Computed values

Calculations on tetragonal CuHfSc [I4mm] with PBEsol (remark: doubtful) yield an ab-plane electron-phonon resistivity at 300 K of 80.53 micro-ohm cm, a phonon contribution to the c-axis resistivity at 300 K of 274.8 micro-ohm cm, an e-ph coupling constant of 1.195 and a mean free path of electrons at 300 K of 1.158 nm.
With r2SCAN, we obtain for rhombohedral PtSrZn2 [R3m] an ab-plane electron-phonon resistivity at 300 K of 15.94 micro-ohm cm, a phonon contribution to the c-axis resistivity at 300 K of 58.48 micro-ohm cm, an e-ph coupling constant of 0.511 and a mean free path of electrons at 300 K of 6.995 nm.
With r2SCAN, we obtain for tetragonal AgAlTa [I4mm] an ab-plane electron-phonon resistivity at 300 K of 22.54 micro-ohm cm, a phonon contribution to the c-axis resistivity at 300 K of 57.44 micro-ohm cm, an e-ph coupling constant of 0.543 and a mean free path of electrons at 300 K of 7.658 nm.
With r2SCAN, we obtain for tetragonal Pt3Rh [P4/mmm] an ab-plane electron-phonon resistivity at 300 K of 11.79 micro-ohm cm, a phonon contribution to the c-axis resistivity at 300 K of 13.86 micro-ohm cm, an e-ph coupling constant of 0.626 and a mean free path of electrons at 300 K of 3.929 nm.
Experimentally, CoPdO2 (R-3m) has a resistivity of 2 μΩ cm (delafossite, in the basal plane, 298 K) and a resistivity of 1070 μΩ cm (single crystal, along c, 300 K). With r2SCAN, we obtain for palladium cobaltate delafossite an ab-plane electron-phonon resistivity at 300 K of 3.275 micro-ohm cm, a phonon contribution to the c-axis resistivity at 300 K of 961.2 micro-ohm cm, an e-ph coupling constant of 0.061 and a mean free path of electrons at 300 K of 48.70 nm.
Calculations on tetragonal InPd6Ti [P4/mmm] with r2SCAN yield an ab-plane electron-phonon resistivity at 300 K of 13.02 micro-ohm cm, a phonon contribution to the c-axis resistivity at 300 K of 25.41 micro-ohm cm, an e-ph coupling constant of 0.216 and a mean free path of electrons at 300 K of 20.09 nm.
With PBEsol, we obtain for tetragonal AlAu3Zr2 [P4/mmm] (using the MgZr2Au3 cell parameters) an ab-plane electron-phonon resistivity at 300 K of 18.82 micro-ohm cm, a phonon contribution to the c-axis resistivity at 300 K of 28.29 micro-ohm cm, an e-ph coupling constant of 0.665 and a mean free path of electrons at 300 K of 4.800 nm.
Calculations on hexagonal CaCuGe [P-6m2] (using the SrCuGe cell parameters) with PBEsol yield an ab-plane electron-phonon resistivity at 300 K of 15.84 micro-ohm cm, a phonon contribution to the c-axis resistivity at 300 K of 59.27 micro-ohm cm, an e-ph coupling constant of 0.453 and a mean free path of electrons at 300 K of 6.619 nm.
With PBEsol, we obtain for rhombohedral COZr2 [R-3m] ([0001] axis strained uniaxially by +1%) an ab-plane electron-phonon resistivity at 300 K of 11.83 micro-ohm cm, a phonon contribution to the c-axis resistivity at 300 K of 33.01 micro-ohm cm, an e-ph coupling constant of 0.448 and a mean free path of electrons at 300 K of 8.014 nm.
Calculations on Nb4CP2N [P-3m1] with r2SCAN yield an ab-plane electron-phonon resistivity at 300 K of 53.26 micro-ohm cm, a phonon contribution to the c-axis resistivity at 300 K of 57.70 micro-ohm cm, an e-ph coupling constant of 1.257 and a mean free path of electrons at 300 K of 2.532 nm.
With r2SCAN, we obtain for tetragonal AlInMg6 [P4/mmm] an ab-plane electron-phonon resistivity at 300 K of 6.184 micro-ohm cm, a phonon contribution to the c-axis resistivity at 300 K of 6.571 micro-ohm cm, an e-ph coupling constant of 0.361 and a mean free path of electrons at 300 K of 16.11 nm.
With r2SCAN, we obtain for tetragonal GaGeNi [P4/nmm] an ab-plane electron-phonon resistivity at 300 K of 16.34 micro-ohm cm, a phonon contribution to the c-axis resistivity at 300 K of 23.74 micro-ohm cm, an e-ph coupling constant of 0.433 and a mean free path of electrons at 300 K of 6.856 nm.
With r2SCAN, we obtain for LaSr4 [R-3m] (remark: doubtful) an ab-plane electron-phonon resistivity at 300 K of 66.86 micro-ohm cm, a phonon contribution to the c-axis resistivity at 300 K of 86.03 micro-ohm cm, an e-ph coupling constant of 0.269 and a mean free path of electrons at 300 K of 6.358 nm.
Calculations on BaPtSn3 [I4mm] with PBEsol yield an ab-plane electron-phonon resistivity at 300 K of 18.77 micro-ohm cm, a phonon contribution to the c-axis resistivity at 300 K of 26.78 micro-ohm cm, an e-ph coupling constant of 0.317 and a mean free path of electrons at 300 K of 10.70 nm.
Calculations on hexagonal Ge2Mg3PtZn3 [P-62m] with r2SCAN yield an ab-plane electron-phonon resistivity at 300 K of 17.59 micro-ohm cm, a phonon contribution to the c-axis resistivity at 300 K of 10.06 micro-ohm cm, an e-ph coupling constant of 0.385 and a mean free path of electrons at 300 K of 12.01 nm.
With r2SCAN, we obtain for RuPd [R-3m] (remark: doubtful) an ab-plane electron-phonon resistivity at 300 K of 19.16 micro-ohm cm, a phonon contribution to the c-axis resistivity at 300 K of 13.54 micro-ohm cm, an e-ph coupling constant of 0.693 and a mean free path of electrons at 300 K of 3.423 nm.
Calculations on hexagonal AsB2Nb4Sn [P-6m2] with r2SCAN yield an ab-plane electron-phonon resistivity at 300 K of 27.12 micro-ohm cm, a phonon contribution to the c-axis resistivity at 300 K of 28.52 micro-ohm cm, an e-ph coupling constant of 0.302 and a mean free path of electrons at 300 K of 8.031 nm.
Calculations on rhombohedral BaInSnZn [R3m] with r2SCAN yield an ab-plane electron-phonon resistivity at 300 K of 51.95 micro-ohm cm, a phonon contribution to the c-axis resistivity at 300 K of 77.03 micro-ohm cm, an e-ph coupling constant of 0.602 and a mean free path of electrons at 300 K of 4.486 nm.
Calculations on trigonal BaGe2SrZn2 [P-3m1] with PBEsol (remark: doubtful) yield an ab-plane electron-phonon resistivity at 300 K of 54.61 micro-ohm cm, a phonon contribution to the c-axis resistivity at 300 K of 290.9 micro-ohm cm, an e-ph coupling constant of 0.264 and a mean free path of electrons at 300 K of 7.720 nm.
Calculations on ZrNb3C2N2 [P3m1] with r2SCAN yield an ab-plane electron-phonon resistivity at 300 K of 64.41 micro-ohm cm, a phonon contribution to the c-axis resistivity at 300 K of 825.6 micro-ohm cm, an e-ph coupling constant of 1.121 and a mean free path of electrons at 300 K of 1.742 nm.
Calculations on ScHfZnGa [P4mm] with r2SCAN yield an ab-plane electron-phonon resistivity at 300 K of 32.31 micro-ohm cm, a phonon contribution to the c-axis resistivity at 300 K of 42.49 micro-ohm cm, an e-ph coupling constant of 0.123 and a mean free path of electrons at 300 K of 15.18 nm.
Calculations on tetragonal B2C2La [I4/mcm] (using the YB2C2 cell parameters) with r2SCAN yield an ab-plane electron-phonon resistivity at 300 K of 9.425 micro-ohm cm, a phonon contribution to the c-axis resistivity at 300 K of 14.72 micro-ohm cm, an e-ph coupling constant of 0.332 and a mean free path of electrons at 300 K of 16.28 nm.
Calculations on rhombohedral CoGe2PtSi2 [R-3m] (using the CoNiGe2Si2 cell parameters) with PBEsol yield an ab-plane electron-phonon resistivity at 300 K of 12.49 micro-ohm cm, a phonon contribution to the c-axis resistivity at 300 K of 17.04 micro-ohm cm, an e-ph coupling constant of 0.315 and a mean free path of electrons at 300 K of 12.54 nm.
With PBEsol, we obtain for tetragonal HMo2 [I4_1/amd] (using the V2H cell parameters) an ab-plane electron-phonon resistivity at 300 K of 42.93 micro-ohm cm, a phonon contribution to the c-axis resistivity at 300 K of 40.62 micro-ohm cm, an e-ph coupling constant of 1.365 and a mean free path of electrons at 300 K of 1.888 nm.